DFT results

Compound, Symmetry, Case, Theory, Calculated direct band gap [eV], expt.
CdZnSSe, "P3m1, trigonal", under 2 GPa pressure, PBE0, 2.448, "Cd0.5Zn0.5S0.5Se0.5 (wurtzite, P63mc): band gap 2.43 eV (film, 300 K, optical transmission)"
CdSnW2O8, "P2, monoclinic", fixed CdZnW2O8 cell, PBE, 0.750, -
Y2Ga2AlInN6, "P1, triclinic", uniaxial strain ε = +0.75% along [001], HSE06@PBE, 3.560, -
Ba2SnTiO6, "Pmm2, orthorhombic", -, HSE06, 3.979, -
Ba3HfSn2O9, P4/mmm, -, PBEsol, 1.752, -
C, "Fd-3m, cubic", under biaxial strain of -0.5% in the (111) plane, non-SCC DFTB (tight binding), 7.714, "unstrained C (diamond, Fd-3m): smallest direct gap 7.4 eV (298 K)"
ScInN2, "P4/mmm, tetragonal", -, GW (G0W0@LDA), 1.980, -
GaAl3As4, "Amm2, orthorhombic", under biaxial strain of +1.2% in the (100) plane, GW (G0W0@PBE), 1.795, "unstrained Ga0.25Al0.75As (alloy, F-43m): smallest direct gap 2.42 eV (300 K, Schottky barrier photoresponse)"
Mg3CdZn2O6, "Pm, monoclinic", -, HSE06@PBE, 2.908, -
1T-HfS2, "P-3m1, trigonal", -, HSE03, 2.470, -
Zr2P2ClBr, -, freestanding sheet, HSE06@PBE, 1.411, -
PtPdS4, -, freestanding sheet, PBEsol, 1.247, -
ZrHfO4, "P-4m2, tetragonal", -, LDA, 4.227, -
Ba2ZrTiO6, Fm-3m, -, PW91, 2.409, -
InAlN2, "P3m1, trigonal", under biaxial strain of +2% in the (11-20) plane, HSE06@PBE, 1.756, "Al0.5In0.5N (alloy, wurtzite, P63mc): optical gap 2.56 eV (film, sputtered on sapphire, degenerate n-type 10^20-10^21 cm-3, Burstein-Moss shifted)"
w-BN, -, -, HSE06, 10.05, "BN (hexagonal (h-BN), P63/mmc): smallest direct gap 6.45 eV (film, doped, 300 K, photocurrent excitation spectroscopy)"